CaNiAl9 (P63/mmc): calculated and measured properties

### Lattice constant c
| source | value | notes |
|---|---|---|
| measured | 7.946 Å | diffraction |
| PBE | 7.945 Å | calculated |

### Volume
| source | value | notes |
|---|---|---|
| measured | 18.07 Å³/atom | diffraction |
| PBE | 17.9 Å³/atom | calculated |
| r2SCAN | 17.58 Å³/atom | calculated |

### Lattice constant a
| source | value | notes |
|---|---|---|
| measured | 7.6 Å | diffraction |
| PBE | 7.564 Å | calculated |